First-principles data

## MoBi₂O₅ (P1)
r²SCAN+rVV10 results
volume per atom: 15.1 Å³/atom

## Pt2S5 (P21/m), no spin
r²SCAN+rVV10 results
volume per atom: 20.6 Å³/atom

## Al₃VC₃ (R3m)
PBEsol results
volume per atom: 11.4 Å³/atom

## AuYF₆ (C2/m)
r²SCAN results
volume per atom: 16.2 Å³/atom

## Ru2WO6 (P-421m), no spin
r²SCAN results
volume per atom: 10.7 Å³/atom

## SnPd₆GeSb (P6̄)
r²SCAN results
volume per atom: 16.5 Å³/atom

## Mo₂RhTe₄ (P1̄)
r²SCAN+rVV10 results
volume per atom: 25.0 Å³/atom

## Sb₂Te₂S (Pnma)
vdW-DF3-opt2 results
volume per atom: 30.9 Å³/atom

## MgSiO₃ (Fddd)
SCAN results
volume per atom: 9.3 Å³/atom
observed: MgSiO3 (Pbca): volume 10.39 Å³/atom (diffraction)

## Ni₂V₃Si (Fd3̄m)
r²SCAN results
volume per atom: 12.4 Å³/atom

## VNbSrNaO₆ (I4₁22)
r²SCAN results
volume per atom: 11.8 Å³/atom

## Ti3V2N5 (P63/mmc)
PBEsol results
volume per atom: 9.0 Å³/atom

## Cu2ZnO3 (F222)
r²SCAN+U results
volume per atom: 11.1 Å³/atom

## Hf₂Mn₂Ba₄O₁₁ (P4₂/mmc)
r²SCAN results
volume per atom: 14.4 Å³/atom

## Ta₃SiBi₂ (C2/m)
r²SCAN+rVV10 results
volume per atom: 21.9 Å³/atom

## FeOs₂Ge (Fm3̄m)
r²SCAN results
volume per atom: 13.5 Å³/atom

## Mn2Co4GeP (I41/amd)
r²SCAN results
volume per atom: 11.2 Å³/atom

## BaC₃P₃O₉NH₁₀ (P1̄)
r²SCAN results
volume per atom: 10.2 Å³/atom
observed: volume 10.11 Å³/atom (293 K, diffraction)

## Ti2VO5 (Cc)
r²SCAN+U results
volume per atom: 10.7 Å³/atom

## RuRh₂Te₆ (P3̄1m)
r²SCAN+rVV10 results
volume per atom: 23.8 Å³/atom

## Sc₄Se₅ (C2/m)
r²SCAN+rVV10 results
volume per atom: 22.0 Å³/atom

## RuAu₂O₆ (I4/mmm)
r²SCAN results
volume per atom: 12.9 Å³/atom

## ScMgSbO₅ (P2₁/c)
r²SCAN results
volume per atom: 10.9 Å³/atom

## CuSe (P3̄m1)
r²SCAN+rVV10 results
volume per atom: 19.4 Å³/atom
observed: CuSe (P63/mmc): volume 19.31 Å³/atom (diffraction)